DFT results

Formula  Symmetry  Method  Volume [Å³/atom]  measured
Mg2SiO4  Fd-3m  r²SCAN  9  volume = 9.36 Å³/atom (diffraction)
silver gold fluoride (AgAu2F12)  No. 2  r²SCAN+rVV10  14  -
Ca2RuH6  Fm-3m  r²SCAN  10  -
Ge3As2Te6  No. 160  r²SCAN+rVV10  28  -
lanthanum aluminum oxide (LaAlO3)  No. 74  r²SCAN  11  LaAlO3 (Pm-3m): volume = 11.08 Å³/atom (diffraction)
Na4OBr2  No. 139  r²SCAN  21  volume = 21.77 Å³/atom (diffraction)
Sm(OH)2Cl  No. 62  r²SCAN  12  volume = 12.42 Å³/atom (296 K, diffraction)
olivine-type CaMnSiO4  -  r²SCAN+U  13  -